| formula | space group | system | functional | average volume per atom [Å^3/atom] | measured |
|---|---|---|---|---|---|
| monoclinic NbPtS4 | #10 | - | r2SCAN+D3(BJ) | 20 | - |
| marcasite-type ruthenium diarsenide | - | - | PBEsol | 17 | volume = 16.61 Å³/atom (diffraction) |
| HfZr3O8 | P-4m2 | - | r2SCAN+D3(BJ) | 11 | - |
| cubic LiAl5S8 | #216 | - | AM05 | 18 | - |
| Sb4Se3Te3 | C2/m | at 1.5 GPa | LDA | 28 | - |
| cubic perovskite SrNbO3 | - | - | CHGNet 0.3.0 (machine-learned potential) | 14 | SrNbO3 (Pnma): volume = 13.07 Å³/atom (diffraction) |
| tetragonal BST50 | #123 | uniaxially strained by -0.5% along [001] | PBE | 13 | - |
| cubic BaSrNiAsO6 | #216 | uniaxially strained by +2% along [001] | PET-MAD-S 1.6 (machine-learned potential) | 12 | - |
| orthorhombic MnCoPd2 | #47 | - | PBE | 14 | - |
| tetragonal NbZrSi2O8 | #82 | - | MACE-MPA-0 (machine-learned potential) | 10 | - |
| VTiTaC3 | I4mm | +1.6% biaxial strain in the (001) plane | PBE | 10 | - |
| monoclinic Be5Fe2Al4 | #12 | biaxial ε_∥ = +1.2%, (001) plane | PET-OMat-S (machine-learned potential) | 11 | - |
| rhombohedral Co3PtSi4 | #146 | - | PBEsol | 12 | - |
| tetragonal Sr2ZrTiO6 | #123 | - | PBE | 13 | - |
| orthorhombic PtSn4 | #68 | biaxial ε_∥ = +1.5%, (001) plane | PBEsol | 25 | unstrained PtSn4 (Ccce): volume = 23.39 Å³/atom (diffraction) |
| tetragonal La2RuAlO6 | #123 | under 1.5 GPa | PBEsol | 11 | - |
| hexagonal KAs4O6Br | #191 | - | SevenNet-l3i5 (machine-learned potential) | 19 | volume = 17.91 Å³/atom (diffraction) |
| B2 rhodium aluminide | #221 | - | PBEsol | 13 | - |
| β-tin Si | I41/amd | +3% uniaxial strain along [110] | GFN1-xTB (tight binding) | 17 | unstrained Si (Fd-3m): volume = 20.02 Å³/atom (298 K, diffraction) |
| tetragonal MgCu2S2 | #115 | - | LDA | 16 | - |
| orthorhombic copper gallium oxide | #36 | - | rev-vdW-DF2 | 12 | CuGaO2 (R-3m): volume = 11.32 Å³/atom (diffraction) |
| TaMoPt2 | Pmm2 | - | r²SCAN | 16 | - |
| hexagonal Na2MgSn | #194 | biaxial ε_∥ = -3%, (0001) plane | PET-OMat-S (machine-learned potential) | 27 | unstrained Na2MgSn (P63/mmc): volume = 27.85 Å³/atom (293 K, diffraction) |
| rhombohedral In2Ga2Sb3P | #160 | biaxial ε_∥ = +2%, (0001) plane | PBE+D3 | 31 | - |